| Formula | Symmetry | System | Method | Remark | Atomic volume [Å³/atom] | experiment |
|---|---|---|---|---|---|---|
| Na2CdGeSe2Te2 | Fmm2 | - | SevenNet-0 (machine-learned potential) | - | 33.3 | - |
| orthorhombic Hg$_{4}$CdS$_{2}$Se$_{3}$ | #44 | - | r²SCAN+rVV10 | - | 27.5 | - |
| tetragonal Zn$_{5}$Ag | #123 | - | DFT-PBEsol | - | 14.5 | - |
| MgAg2SiTeSe3 | P1 | - | DFT-PBEsol | - | 25.8 | - |
| HgS | P3m1 | - | Stillinger-Weber (force field) | - | 25.1 | HgS (F-43m): volume 25.05 Å³/atom (diffraction) |
| orthorhombic Pd$_{5}$Mo | #65 | - | r²SCAN+rVV10 | - | 14.7 | - |
| hexagonal Ga$_{4}$SbAs$_{3}$ | #186 | - | PET-OMat-S+D3(BJ) (machine-learned potential) | - | 24.3 | - |
| Si9C7 | R3m | at 0.5 GPa | BEEF-vdW | - | 11.5 | - |
| tetragonal Pd$_{3}$Cr | #139 | under biaxial strain of -2.4% in the (001) plane | DFT-PBEsol | - | 13.8 | - |
| tetragonal HgCu$_{2}$SiS$_{4}$ | #121 | at 8 GPa | DFT-PBEsol | - | 17.4 | - |
| monoclinic KCsGe$_{2}$H$_{6}$ | #6 | - | hybrid DFT (HSE06) | - | 20.1 | - |
| TiVCo4 | F-43m | - | DFT-PBEsol | - | 11.4 | - |
| VFeCoGa | P4/nmm | - | MACE-MPA-0 (machine-learned potential) | - | 11.8 | - |
| tetragonal Fe$_{3}$CoTa$_{4}$ | #123 | - | hybrid DFT (HSE06) | - | 14.8 | - |
| cubic Tl$_{12}$Mn | #204 | - | r²SCAN+rVV10 | - | 28.2 | - |
| Au2In | C2/m | - | r²SCAN-L | - | 20.0 | - |
| trigonal Ti$_{6}$C | #162 | - | DFT-PBEsol | - | 15.3 | - |
| Cu8Ga | I4/mmm | +2% uniaxial strain along [001] | GFN1-xTB (tight binding) | - | 14.6 | - |
| Sr6In2O | Fm-3m | - | r²SCAN+rVV10 | - | 33.2 | - |
| NbW6Al | P4/mmm | - | CHGNet 0.3.0 (machine-learned potential) | - | 16.2 | - |
| TiTaNiGa5 | P4/mmm | - | SevenNet-0 (machine-learned potential) | - | 15.6 | - |
| ScCo2Sn | Pm-3m | - | DFT (r2SCAN) | doubtful | 15.2 | ScCo2Sn (Fm-3m): volume 14.81 Å³/atom (diffraction) |
| orthorhombic NiTa$_{2}$ZrSi$_{4}$ | #25 | at 3 GPa | MACE-MPA-0 (machine-learned potential) | - | 15.0 | - |
| GaPbIO6 | P312 | - | MACE-MPA-0 (machine-learned potential) | - | 14.6 | - |
| tetragonal ScK$_{2}$H$_{5}$ | #123 | - | DFT (LDA) | - | 17.8 | - |
| tetragonal Ni$_{6}$Ti$_{4}$ScMg | #139 | -2.4% axial strain in the [110] direction | DFT (r2SCAN) | - | 13.9 | - |
| tetragonal Nb$_{3}$Si$_{2}$ | #127 | under biaxial strain of -1% in the (110) plane | DFT (r2SCAN) | - | 15.6 | - |
| theta-Al$_{2}$O$_{3}$ | #12 | - | MACE-MPA-0 (machine-learned potential) | - | 9.7 | volume 9.37 Å³/atom (diffraction) |
| tetragonal CdMnSrP | #129 | - | DFT-PBEsol | - | 21.3 | - |
| monoclinic C$_{22}$H$_{17}$N | #5 | at 1 GPa | r²SCAN+D3(BJ)-ATM | - | 8.8 | C22H17N (C2) at ambient pressure: volume 9.67 Å³/atom (133 K, diffraction) |
| rhombohedral SnSi$_{7}$C$_{8}$ | #160 | under biaxial strain of +2% in the (0001) plane | DFT (r2SCAN) | - | 11.4 | - |
| Co3FeSe4S4 | C2/m | - | r²SCAN+rVV10 | - | 16.9 | - |